## KYF₄ (P3₁)
r2SCAN shifted to the HSE06 gap results
refractive index extrapolated to infinite wavelength: 1.44
high-frequency dielectric constant: 2.08
n(589 nm): 1.45
birefringence Δn at long wavelengths: 0.011
birefringence at 589 nm: 0.012
Abbe no.: 100

## C₁₆H₁₄OS (Pc)
r2SCAN+rVV10 results
C46: -3.7 GPa

## LaRh₆In₅ (Cmmm)
r²SCAN results
reflectance at 450 nm: 51 %
reflectance at 550 nm: 51 %
reflectance at 633 nm: 51 %
reflectance at 650 nm: 51 %

## CaSO4·2H2O (C2/c)
r2SCAN+rVV10 results
C46: 0.1 GPa

## Cu₂AlS₃ (Imm2)
r²SCAN results
rigidity modulus: 30.5 GPa
elastic modulus (E): 81.9 GPa
lateral contraction ratio ν: 0.34
mass density: 3.83 g/cm^3
bulk modulus (K): 86.1 GPa
universal elastic anisotropy index: 1.1

## BiPS₄ (Ibca)
r2SCAN+rVV10 results
volume per atom: 23.9 Å³ per atom
expt.: volume 24.13 Å³/atom (diffraction)

## Ba₄BiS₂ (Cmcm)
r2SCAN+rVV10 results
plasma energy: 0.33 eV
RMS Fermi velocity: 1.66 ×10⁵ m/s
λ × ρ_0: 871 ×10⁻¹⁶ Ω m²
ω_p,min: 0.29 eV
largest principal plasma frequency: 0.40 eV
product of resistivity and electron mean free path along the most favourable axis: 726 ×10⁻¹⁶ Ω m²

## AgV4Te8 (R-3m)
HSE06 results
computed bandgap energy: 0.00 eV